Simulation summary

At the PBE level, Na4AsBr (I4/mmm, No. 139) (-2% isotropic strain within the (001) plane) shows a lattice parameter along the a axis of 6.550 Å, a cell parameter along the c axis of 7.825 Å, a crystal density of 2.442 g/cc, a mean nearest-neighbour distance of 3.031 Å, a smallest first-neighbour distance of arsenic of 3.031 Å and a maximum distance from As to its first-shell neighbors of 3.031 Å.

At the r2SCAN level, stishovite (SiO2) (remark: doubtful: it includes the strain energy of another functional's geometry) shows a formation energy from the elements of -2.91 eV per atom. Experiment gives SiO2 (P42/mnm) a formation enthalpy of -874.4 kJ/mol, or -3.0207 eV/atom (stishovite, 298 K).

At the PBE level, NbRuCoAl (P4mm, No. 99) (uniaxial ε_[001] = +2%, ε_⊥ = 0) shows a DOS near E_F (about ±0.2 eV) of 0.809 states/eV per atom, a ⟨v_F⟩ of 2.639 10⁵ m/s, an elastic strain energy of 5.959 meV atom⁻¹ and a stress along the uniaxial loading direction (positive for tension) of 6.199 GPa.

According to GFN1-xTB (tight binding), GeSi3 (P-4m2) (+2% biaxial strain in the (100) plane, other dimensions held) has a lowest zone-center optical phonon frequency (negative if imaginary) of 108.5 1/cm.

At the MACE-MPA-0 (machine-learned potential) level, monoclinic wolframite ScNbO4 shows a formation energy from the elements of -3.19 eV per atom.

According to PET-MAD-S 1.6 (machine-learned potential), ordered Ta0.4Nb0.6N (Cm, No. 8) has a shear modulus (VRH average) of 212.8 GPa and a modulus of elasticity (Hill average) of 509.5 GPa.

At the PBE level, TiPtPd2Si4 (Pm) (+2.25% shear strain between [010] and [001]) shows a mean nearest-neighbour distance of 2.490 Å, a smallest first-neighbour distance of silicon of 2.470 Å and a maximum distance from Si to its first-shell neighbors of 2.762 Å.

According to rigid-ion Morse (force field), ordered Ge0.75Si0.25O2 (C2/m, No. 12) (uniaxial strain ε = +1% along [001]) has a V/N of 9.2 Å3/atom.

At the SevenNet-l3i5 (machine-learned potential) level, ordered Sn0.5Ge0.5N (Ima2, No. 46) (+1.5% isotropic strain within the (001) plane) shows a V/N of 14.9 Å3/atom.

According to PBE, ordered Ge0.5Si2Sn0.5C2 (Imm2, No. 44) (-2% isotropic strain within the (001) plane) has a lattice parameter along the a axis of 3.060 Å, a b lattice parameter of 17.68 Å, a cell parameter along the c axis of 4.716 Å, a crystal density of 4.580 g/cc, a mean nearest-neighbour distance of 1.973 Å and a smallest first-neighbour distance of carbon of 1.868 Å.

According to r2SCAN, MgH2TeO5 (C2/c) (remark: without LO-TO splitting) has an ω_max(Γ) of 3336 1/cm.

According to LAK, RbMnBi (P4/nmm) has a V/N of 35.7 Å3/atom.

According to PET-OMat-S (machine-learned potential), FeSi (Fm-3m, No. 225) (remark: not the ground state) has a formation energy from the elements of 0.26 eV per atom. Measurements on FeSi (P213) find a formation enthalpy of -80.4 kJ/mol (298 K).

According to PBEsol, Mn3NiN (P-4m2, No. 115) has a lattice parameter along the a axis of 3.750 Å, a cell parameter along the c axis of 3.721 Å, a crystal density of 7.538 g/cc, a mean nearest-neighbour distance of 2.007 Å, a smallest first-neighbour distance of manganese of 1.860 Å and a maximum distance from Mn to its first-shell neighbors of 1.879 Å.

At the SevenNet-l3i5 (machine-learned potential) level, TaNb2N3 (P-3m1, No. 164) shows a formation energy from the elements of -0.90 eV per atom.

At the PW91 level, Mo3InS3 (P6_3/m, No. 176) shows a computed bandgap energy of 0.00 eV.

According to MACE-MPA-0 (machine-learned potential), Cd5MnSe2Te4 (Cm, No. 8) has a V/N of 33.8 Å3/atom.

According to RPBE, Ge3Si (P-3m1) (remark: without LO-TO splitting) has an ω_max(Γ) of 374 1/cm.

According to r2SCAN+D3(BJ), SnSSe (P3m1, No. 156) (ordered P3m1 structure with 40% unlike-atom pairs) (remark: doubtful: it includes the strain energy of another functional's geometry) has a formation energy from the elements of -0.51 eV per atom.

At the r2SCAN level, CaF2 (Fm-3m, No. 225) (+4.5% shear, axes [001] and [110]) (remark: without LO-TO splitting) shows an ω_max(Γ) of 334 1/cm. In the lab, unstrained CaF2 (fluorite, Fm-3m) shows a highest zone-centre phonon of 320 cm⁻¹ (Raman spectroscopy).

According to LDA+U, NiO2 (Fd-3m, No. 227) has a V/N of 9.1 Å3/atom.

At the r2SCAN level, wurtzite GaAs (-1.2% isotropic strain within the (0001) plane) shows a V/N of 22.3 Å3/atom. Experimentally, unstrained GaAs (F-43m) has a volume of 22.59 Å³/atom (diffraction).

At the PET-OMat-S (machine-learned potential) level, WP (P-6m2, No. 187) (-1.5% isotropic strain within the (0001) plane) shows an elastic strain energy of 8.331 meV atom⁻¹ and an average in-plane normal stress (+ tensile, − compressive) of -5.974 GPa.

According to PBEsol, In6P5As (P-4m2) has a crystal density of 4.929 g/cc, a mean nearest-neighbour distance of 2.554 Å, a lattice parameter along the a axis of 4.182 Å, a cell parameter along the c axis of 17.70 Å and an avg. NN distance at the In site (4 neighbors) of 2.559 Å.

According to PBEsol, SrFe2ZrO6 (P4/mmm, No. 123) (P = 16 GPa) has a lattice parameter along the a axis of 3.616 Å, a cell parameter along the c axis of 7.278 Å, a crystal density of 6.745 g/cc, a mean nearest-neighbour distance of 1.950 Å, a smallest first-neighbour distance of zirconium of 2.373 Å and a maximum distance from Zr to its first-shell neighbors of 2.557 Å.

At the PBE level, antiperovskite La3PbC shows a V/N of 28.8 Å3/atom.

At the PBE level, LiBeAs (P6_3/mmc, No. 194) shows a shear modulus (VRH average) of 35.46 GPa, a modulus of elasticity (Hill average) of 85.70 GPa, a stiffness matrix element C11 of 183.6 GPa, a stiffness matrix element C12 of 49.09 GPa and a stiffness matrix element C13 of 10.61 GPa.

According to r2SCAN, Au9InSn2 (P2, No. 3) has a smallest first-neighbour distance of indium of 2.883 Å and a maximum distance from In to its first-shell neighbors of 3.117 Å.

At the PBEsol level, Na2ZnHfO4 (C2/m, No. 12) (+2.4% shear, axes [010] and [100]) shows a computed bandgap energy of 2.86 eV.

At the LAK level, ordered Mg0.5Cd0.5CuO2 (P4mm, No. 99) (P = 5 GPa) shows a DOS near E_F (about ±0.2 eV) of 0.235 states/eV per atom.

According to rigid-ion Morse (force field), NiO (R-3m) (-2% uniaxial strain along [11-20]) has an elastic strain energy of 3.486 meV atom⁻¹ and a stress along the uniaxial loading direction (positive for tension) of -6.145 GPa.

At the RPBE level, NiCuAl2 (P4/mmm, No. 123) shows a DOS near E_F (about ±0.2 eV) of 0.238 states/eV per atom and a ⟨v_F⟩ of 8.895 10⁵ m/s.